DFT results

zinc aluminate spinel [Fd$\bar{3}$m] was studied in GGA-PBE (remark: the highest polar mode's), where its ν$_{TO}$(Γ) equals 622 1/cm.
vysotskite (palladium sulfide) [P4$_2$/m] was studied in B3LYP, where its cell volume per atom equals 18 Å³/atom. In experiments on it, the volume is 17.07 Å³/atom (diffraction).
Na$_2$Be$_4$B$_4$O$_{11}$ [P1] was studied in HSE, where its formation energy from the elements equals -2.6 eV/atom.
Within BEEF-vdW, CdEuGeSe$_4$ [Ama2] is found to have a m$_{spin}$(Eu) of 6.88 μB.
Within rev-vdW-DF2, aluminum is found to have a lattice constant a of 4.037 Å. As measured, Al (Fm-3m) has a = 4.1 Å.
Within MS2, α-beryllium sulfate is found to have a lattice constant a of 4.498 Å and a lattice parameter c of 6.886 Å. As measured, it has a = 4.493, c = 6.894 Å (tetragonal).
Within LAK, phosphoric acid [P2$_1$/c] is found to have a cell volume per atom of 10 Å³/atom. When H3PO4 (P21/c) is measured, the volume is 10.14 Å³/atom (diffraction).
Within revPBE, antimony trifluoride [Ama2] is found to have a lattice constant a of 7.266 Å, a cell length b of 8.875 Å and a lattice parameter c of 5.647 Å. Experiment gives SbF3 (Ama2) a = 7.26, b = 7.46, c = 4.95 Å (diffraction, on the paper's own axes).
Within GGA-PBE, wurtzite-derived Zn$_2$PN$_3$ is found to have a lattice constant a of 9.409 Å, a cell length b of 5.499 Å and a lattice parameter c of 4.987 Å. When it is measured, a = 9.418, b = 5.44, c = 4.948 Å (powder X-ray diffraction, on the paper's own axes).
nickel was studied in r²SCAN+D3, where its cell volume per atom equals 10 Å³/atom. Experimentally, it has a volume of 10.94 Å³/atom (diffraction).
Within HSE06+D3, SrBi2O6 [P-31m] is found to have a cell volume per atom of 15 Å³/atom. In the lab, it shows a volume of 15.77 Å³/atom (diffraction).
CsCdInTe3 [C2/c] was studied in r²SCAN, where its formation energy from the elements equals -0.8 eV/atom.
phenacite-type lithium tungstate was studied in rev-vdW-DF2, where its formation energy from the elements equals -2.4 eV/atom. Experimentally, Li2WO4 (R-3) has a formation enthalpy of -1603 kJ/mol.
barite-type lead(II) sulfate was studied in vdW-DF3-opt2, where its calculated bandgap equals 4.1 eV.
Within vdW-DF2, dhcp lanthanum [P6$_3$/mmc] is found to have a lattice constant a of 3.888 Å and a lattice parameter c of 12.482 Å. In experiments on it, a = 3.762 Å (α, close-packed hexagonal, 298 K).
alpha-pentatantalum trisilicide [I4/mcm] was studied in vdW-DF-cx, where its lattice constant a equals 6.515 Å and its lattice parameter c equals 11.839 Å. Experimentally, it has a = 6.517, c = 11.873 Å (diffraction).